Formula & Symmetry & Case & Theory & Remark & Result & expt. \\
\hline
cubic Mn$_{2}$CuPb & No. 216 & - & GGA-PBEsol & - & mass per unit volume 10.35 g cm⁻³; mean nearest-neighbour distance 2.707 Å; lattice parameter along the a axis 6.251 Å; average Pb-site bond length (8 nearest neighbors) 2.707 Å & - \\
rhombohedral Mg$_{2}$YAsO$_{6}$ & No. 146 & ordering with R3 symmetry, 54% of pairs unlike & mBEEF & - & volume per atom 10.6 A^3/atom & - \\
hexagonal aluminum diboride (AlB$_{2}$) & No. 191 & - & GGA-PBEsol & - & bulk modulus 191 GPa & bulk modulus 170 GPa \\
triclinic C$_{14}$H$_{12}$N$_{2}$O$_{4}$ & No. 2 & - & r2SCAN+D3(BJ) & - & volume per atom 9.2 A^3/atom & volume 9.58 Å³/atom (150 K, diffraction) \\
orthorhombic ordered In$_{0.75}$Ga$_{0.25}$As$_{0.75}$Sb$_{0.25}$ & No. 38 & - & HSE06 & without LO-TO splitting & top zone-centre optical mode 235 1/cm & - \\
hexagonal ZrPoTe & No. 186 & - & rev-vdW-DF2 & - & formation energy per atom -0.75 eV per atom & - \\
orthorhombic Cr$_{2}$CN & No. 59 & - & r²SCAN & - & density of states within about 0.4 eV of the Fermi energy 0.512 states/eV per atom; relative energy E$_{rel}$ (reference: P$\bar{6}$m2 ordering) 8.511 meV/atom & - \\
Mg2ScN & R-3m & - & BEEF-vdW & - & volume per atom 17.7 A^3/atom & - \\
NiPbH6 & R-3m & - & revPBE0 & - & computed VBM–CBM gap 3.82 eV & - \\
PbZn3SSe3 & Pmm2 & +0.5% uniaxial strain along [010] & GLLB-SC & doubtful & directionally averaged hole effective mass (harmonic mean) 0.743 m_0 & - \\
FeCo3Ni2 & Cmmm & - & SevenNet-0 (machine-learned potential) & - & formation energy per atom 0.00 eV per atom & - \\
Pb3Zn2CdS3Se3 & Cm & - & r²SCAN & - & directionally averaged hole effective mass (harmonic mean) 0.759 m_0 & - \\
trigonal KIrS$_{2}$ & No. 164 & - & r²SCAN & - & C$_{13}$ 39.16 GPa; C$_{33}$ 116.0 GPa; C$_{44}$ 33.79 GPa; Poisson's ratio (Hill) 0.265; aggregate compressional wave velocity V$_{P}$ 4.764 km s⁻¹; v$_{t}$ (polycrystal) 2.692 km s⁻¹ & - \\
BaPd2 & P6/mmm & - & GGA-PBEsol & - & formation energy per atom -0.41 eV per atom & - \\
tetragonal FeCoNi$_{2}$ & No. 139 & +2.4% biaxial strain parallel to (001) & EAM (force field) & - & volume per atom 11.2 A^3/atom & - \\
Pt4CoNi & P4/nmm & +3% shear strain between [110] and [001] & GGA-PBEsol & - & density of states within about 0.4 eV of the Fermi energy 1.221 states/eV per atom; electron spin polarization in an energy window around E$_{F}$ -35.30 %; maximum local spin moment 2.010 μ_B; strain energy 5.060 meV/atom; shearing stress (τ) 3.936 GPa & - \\